DFT results

In the lab, YbIrGe (Pnma) shows a volume of 17.85 Å³/atom (diffraction). With DFT-r2SCAN, we obtain for YbIrGe (P4/nmm) a mean atomic volume of 19 Å3/atom. With DFT-r2SCAN, we obtain for Be$_{11}$Ni$_{6}$Sc$_{2}$ (R$\bar{3}$m) (no spin) a mean atomic volume of 10 Å3/atom. Calculations on KNbO$_{6}$SrTc (F$\bar{4}$3m) with DFT-r2SCAN yield a mean atomic volume of 13 Å3/atom. Calculations on V2Mn2Fe (P4/nmm) with DFT-r2SCAN yield a mean atomic volume of 13 Å3/atom. With DFT-r2SCAN, we obtain for Li8VO6 (R-3) a mean atomic volume of 8 Å3/atom. Calculations on Lu5Pb3 (P63/mcm) with DFT-r2SCAN yield a mean atomic volume of 27 Å3/atom. Calculations on DyMgPbRh (F$\bar{4}$3m) with DFT-r2SCAN yield a mean atomic volume of 21 Å3/atom. With DFT-r2SCAN, we obtain for Fe$_{4}$Ge$_{3}$Ni$_{2}$Si$_{3}$Y$_{3}$ (Imm2) a mean atomic volume of 16 Å3/atom. Calculations on GeNiTi (Pnma) with DFT-r2SCAN yield a mean atomic volume of 14 Å3/atom. With HSEsol, we obtain for Br$_{3}$SbSr$_{3}$ (R$\bar{3}$c) a mean atomic volume of 33 Å3/atom. Measurements on Li2TiF6 (P42/mnm) find a volume of 10.64 Å³/atom (diffraction). With DFT-PBE, we obtain for trirutile-type lithium hexafluorotitanate a mean atomic volume of 11 Å3/atom. Calculations on Mo$_{3}$O$_{15}$P$_{4}$ (Pmmn) with r2SCAN+U yield a mean atomic volume of 13 Å3/atom.